{"compound": "B2AlAsSb2", "space_group": "P3m1", "system": "neutral Sb-on-As antisite, 24-atom cell, from the pure elements", "method": "PBEsol", "formation energy [eV]": 1.4}
{"compound": "Ca3MgCdO5", "space_group": "Imm2", "method": "MACE-MPA-0 (machine-learned potential)", "formation energy [eV/atom]": -2.6}
{"compound": "YGaAl2O6", "space_group": "R32", "method": "PBEsol", "volume [Å³/atom]": 10}
{"compound": "In2GaAlSe3S3", "space_group": "P1", "method": "PET-OMat-S (machine-learned potential)", "shear modulus (Hill average) [GPa]": 19.79, "Young's modulus (Hill average) [GPa]": 53.74, "highest zone-centre vibration of the computed cell [cm⁻¹]": 330.9, "energy of mixing from In2GaAlSe6 and In2GaAlS6 in the R3 structure [meV/atom]": 8.027, "Poisson's ratio (Hill average)": 0.358, "longitudinal speed of sound in a polycrystal [km/s]": 4.274}
{"compound": "Ti2HfCN2", "space_group": "Immm", "system": "(010) surface, 4.4 Å film", "method": "r2SCAN", "theoretical band gap [eV]": 0.0}
{"compound": "orthorhombic CoTe2", "space_group": "Pnnm", "method": "PBEsol", "remark": "doubtful", "net magnetic moment [μB/atom]": 0.1}
{"compound": "rhombohedral Al4C3", "system": "(11-20) surface, 8.4 Å thick", "method": "LDA", "ionization energy [eV]": 4.9}
{"compound": "Ag5Hg", "space_group": "P3m1", "method": "PET-OMat-S (machine-learned potential)", "shear modulus (Hill average) [GPa]": 18.55, "Young's modulus (Hill average) [GPa]": 51.45, "elastic constant C11 [GPa]": 97.71, "elastic constant C12 [GPa]": 68.43, "elastic constant C13 [GPa]": 56.84, "elastic constant C33 [GPa]": 121.3}
{"compound": "Si3Ge3N8", "space_group": "R-3m", "method": "PBEsol+D3", "hole mass (harmonic mean over directions) [m_e]": 0.648}
{"compound": "BaSe3", "space_group": "P-42_1m", "system": "neutral Se vacancy (6-fold site), 32-atom supercell", "lab value": "undoped BaSe3 (P-421m): band gap 1.6 eV (powder, optical absorption edge)", "method": "PBEsol", "theoretical widest gap near the Fermi level [eV]": 0.757, "theoretical gap between filled and empty levels [eV]": 0.757}
{"compound": "SiGe", "space_group": "P-3m1", "system": "(11-20) surface, 5.9-Å-thick slab passivated with hydrogen", "method": "HSEsol", "ionization energy [eV]": 5.5}
{"compound": "orthorhombic GeS", "space_group": "Pnma", "system": "sheet, 3 layers", "lab value": "GeS (orthorhombic (GeS-type, Pnma)): ionisation energy 5.7 eV (photoemission)", "method": "LDA", "ionization energy [eV]": 4.8}